Calculated properties

| crystal | symmetry | system | measured | functional | calculated band gap [eV] |
|---|---|---|---|---|---|
| Pt7Ni2 | P-31m | at 5 GPa | - | HSEsol | 0.00 |
| Al3GaN2P2 | P3m1, No. 156 | (0001) biaxial strain, ε = +1.5% | - | HSE06 | 0.27 |
| bismuth(III) selenide | P-3m1, No. 164 | - | Bi2Se3 (R-3m): optical gap = 0.29 eV (295 K, onset of interband absorption in infrared transmittance) | r2SCAN-L | 0.73 |
| HfY4Zn6Zr | C2/m, No. 12 | - | - | SG4 | 0.00 |
| As4S8Si | F-43m, No. 216 | - | - | HSE06 | 1.59 |
| Mg3Cu2In | P4/mmm | on the lattice of Mg3Pd2In | - | r2SCAN+SOC | 0.00 |
| H4InNa | Cmcm, No. 63 | - | - | PBEsol+D3(BJ) | 3.97 |
| LiPtScSn | F-43m, No. 216 | (001) biaxial strain, ε = +3% | - | HSE06 | 0.92 |
| Ag2MgSe4Ti | I-4, No. 82 | [110]–[001] shear strain: +0.75% | - | TPSSh | 1.77 |
| H4Na2Pd | I4/mmm, No. 139 | - | - | mBJ | 2.97 |
| ordered Rb0.5Li0.5Br | Immm, No. 71 | at 6 GPa | - | PBEsol | 4.31 |
| GeSi6C | P3m1 | on the lattice of SnSi6C | - | r2SCAN | 0.00 |
| HfS2Se4Sn2 | P3m1, No. 156 | - | - | HSE06 | 1.08 |
| Al2As7BGa4 | R3m, No. 160 | constrained to the Ga4Al2BP7 lattice | - | r2SCAN | 0.50 |
| 2H-gallium(II) sulfide | - | -0.75% strain applied along the [0001] axis | unstrained GaS (P63/mmc): band gap = 2.5 eV | rev-vdW-DF2 | 1.31 |
| S4Te2Zr3 | P3m1, No. 156 | under biaxial strain of -3% in the (0001) plane, other dimensions fixed | - | HSE12s | 0.00 |